Within DFT (PBEsol), Hf substituting for Nb (Hf_Nb) in CrTa2NbC4 [R3m, No. 160] (1 in 4) is found to have an average DOS within approximately ±0.4 eV of the Fermi level of 0.437 states/eV per atom, a spin polarisation of the electronic states near the Fermi level of 20.31 %, a total magnetic moment per cell of 6.345 Bohr magnetons and a largest local magnetic moment (spin contribution) of 1.557 Bohr magnetons.

Within r2SCAN+SOC, Ba2RhPdGa [P4/nmm, No. 129] is found to have an average DOS within approximately ±0.4 eV of the Fermi level of 0.410 states/eV per atom.

ZrRuNiIn [F-43m] was studied in TM, where its average DOS within approximately ±0.4 eV of the Fermi level equals 0.676 states/eV per atom.

Within DFT (r2SCAN), a neutral Si monovacancy (V_Si) in CaAu6Si2 [P4/mmm, No. 123] (36-atom cell) is found to have an average DOS within approximately ±0.4 eV of the Fermi level of 0.302 states/eV per atom.

Neutral O at an interstitial site (O_i) in La12InSn3 [P4/mmm, No. 123] (32-atom cell) was studied in MGGAC, where its average DOS within approximately ±0.4 eV of the Fermi level equals 1.142 states/eV per atom.

Neutral H at an interstitial site (H_i) in BaSrGa2Al2 [P4mm, No. 99] (24-atom cell) was studied in hybrid DFT (HSE06), where its average DOS within approximately ±0.4 eV of the Fermi level equals 0.245 states/eV per atom.

Ba6Pt2PdAu [R3, No. 146] was studied in rev-vdW-DF2, where its average DOS within approximately ±0.4 eV of the Fermi level equals 0.587 states/eV per atom.

Within DFT (LDA), Cd substituting for Ga (Cd_Ga) in BaZn3Ga4 [P4/mmm, No. 123] (1 in 16) is found to have an average DOS within approximately ±0.4 eV of the Fermi level of 0.398 states/eV per atom.

Within DFT (PBEsol), Ba2Mn2As2N [C2/m] is found to have an average DOS within approximately ±0.4 eV of the Fermi level of 0.722 states/eV per atom.

Within MS-PBEl, Ba2Au3Ga4Ge [C222, No. 21] is found to have an average DOS within approximately ±0.4 eV of the Fermi level of 0.477 states/eV per atom.

N substituting for C (N_C) in MgZr3C2 [P63/mmc, No. 194] (1 in 12) was studied in DFT (r2SCAN), where its average DOS within approximately ±0.4 eV of the Fermi level equals 0.506 states/eV per atom.

Within optB88-vdW, a neutral Al-on-Mg antisite in MgZr2Al [P4/mmm] (36-atom cell) is found to have an average DOS within approximately ±0.4 eV of the Fermi level of 0.730 states/eV per atom.

Within DFT (LDA), In4N3P [P3m1, No. 156] is found to have an average DOS within approximately ±0.4 eV of the Fermi level of 0.087 states/eV per atom.

A neutral N monovacancy (V_N) (site 1 of 7) in Ga3Al5N7As [Cm, No. 8] (32-atom cell) was studied in rev-vdW-DF2, where its average DOS within approximately ±0.4 eV of the Fermi level equals 0.104 states/eV per atom.

Within r2SCAN+SOC, I substituting for Te (site 1 of 2) in Sn5Te6 [C2/m] (1 in 18) is found to have an average DOS within approximately ±0.4 eV of the Fermi level of 0.439 states/eV per atom.

Within hybrid DFT (HSE06), La3BiTe2 [C2/m, No. 12] is found to have an average DOS within approximately ±0.4 eV of the Fermi level of 0.458 states/eV per atom.

Within r2SCAN+SOC, Pd substituting for Au (Pd_Au) in Mg4AuZn3 [R-3m, No. 166] (1 in 4) is found to have an average DOS within approximately ±0.4 eV of the Fermi level of 0.286 states/eV per atom.

Within BEEF-vdW, Ag substituting for Mo (Ag_Mo) in MoAl5 [P6322, No. 182] (1 in 6) is found to have an average DOS within approximately ±0.4 eV of the Fermi level of 0.282 states/eV per atom.

Within HSEsol, Zr6C5O [C2/m] is found to have an average DOS within approximately ±0.4 eV of the Fermi level of 0.177 states/eV per atom.

Within GAM, Ba3Mn2CoO9 [R3m, No. 160] is found to have an average DOS within approximately ±0.4 eV of the Fermi level of 0.315 states/eV per atom, a spin polarisation of the electronic states near the Fermi level of -74.29 % and a largest local magnetic moment (spin contribution) of 2.878 Bohr magnetons.

Within DFT (PBEsol), a neutral Hf-on-In antisite (next to 4 Hf, 2 In and 6 Ti) in Hf2Ti4In3 [C2/m] (27-atom cell) is found to have an average DOS within approximately ±0.4 eV of the Fermi level of 1.072 states/eV per atom.

Within r2SCAN+SOC, Sc3GaN [Pm-3m, No. 221] is found to have an average DOS within approximately ±0.4 eV of the Fermi level of 0.424 states/eV per atom.

FePbO3 [R-3] was studied in DFT (LDA), where its average DOS within approximately ±0.4 eV of the Fermi level equals 0.498 states/eV per atom, its spin polarisation of the electronic states near the Fermi level equals -86.68 % and its largest local magnetic moment (spin contribution) equals 1.595 Bohr magnetons. Experimentally, FePbO3 (charge-ordered orthorhombic perovskite superstructure, Cmcm) has an ordered moment of 3.8 μB (for Fe, 2 K, neutron powder diffraction).

Within DFT (r2SCAN), a neutral Rh monovacancy (V_Rh) (next to 2 Pd, 8 Rh and 2 Ru) in RuRh6Pd [P4/mmm, No. 123] (32-atom cell) is found to have an average DOS within approximately ±0.4 eV of the Fermi level of 1.231 states/eV per atom.